First-principles data

Crystal; Symmetry; Case; Functional; Remark; Volume [Å³ per atom]; observed
C11b Cr2Al; I4/mmm; +2% uniaxial strain along [100]; r2SCAN; -; 12.5; -
Ti6In2N; P-3m1; at 1.5 GPa; PET-OMat-S (machine-learned potential); -; 16.2; -
HfZrNi2Si4; P4mm; at 6 GPa; MACE-MPA-0 (machine-learned potential); -; 14.5; -
IrCo₅; P6̄2m; -; PBEsol; -; 11.1; -
Al₂Se₃S₂; Cm; -; MACE-MPA-0+D3(BJ) (machine-learned potential); -; 23.6; -
Zn₅HgSSe₅; R3; -; Stillinger-Weber (force field); -; 23.0; -
Zr₄Pd₄In₂BiSb; I4̄; +0.5% equibiaxial strain in (001); HSE06; -; 21.6; -
Cu2MoI6; R-3; -; rev-vdW-DF2; -; 31.8; -
ordered WSe₀.₅Te₁.₅; Pm; +2.25% equibiaxial strain in (001); r2SCAN+D3(BJ); -; 25.7; -
FeCo₂Ni; I4̄m2; -0.8% equibiaxial strain in (001); SevenNet-0 (machine-learned potential); -; 11.0; -
Mg₅NbO₆; C2/m; -; r2SCAN; doubtful: a missing or small moment may come from starting with too little spin, or none; 9.7; -
ordered HgS₀.₂Te₀.₈; Imm2; -; r2SCAN; -; 33.5; -
Hf₂ZrSe₄Te₂; C2/m; -; r2SCAN+D3(BJ); -; 27.4; -
BaFeNiP₂; F222; -; PBEsol; -; 17.5; -
Sc₃MoCo₄; P4/mmm; -; PBEsol; -; 14.2; -
Ni12SnSi3; P4/mmm; -; r2SCAN; -; 10.9; -
SnMo₃S₂Se₆; P3m1; -; r2SCAN+rVV10; -; 21.1; -
InGaPAs; Pmm2; -0.8% equibiaxial strain in (001); PBEsol; -; 23.8; -
Ca₃SiO; Imma; uniaxially strained by -2% along [100]; LDA; -; 19.3; unstrained Ca3SiO (Pnma): volume 20.98 Å³/atom (diffraction)
TiNbSnS₆; P3̄1c; -; r2SCAN+D3(BJ); -; 21.0; -
CaAgAs; I4₁md; -; SCAN; -; 23.0; CaAgAs (P-62m): volume 21.32 Å³/atom (diffraction)
Ti₂CdI₄; C2/m; +1.6% equibiaxial strain in (001); r2SCAN; -; 36.5; -
MnFe₂Pt₂Ni₅; P4/mmm; uniaxially strained by +1% along [100]; PBEsol; -; 11.9; -
YbPtAs; P6̄2m; at a pressure of 6 GPa; r2SCAN-L; -; 18.1; -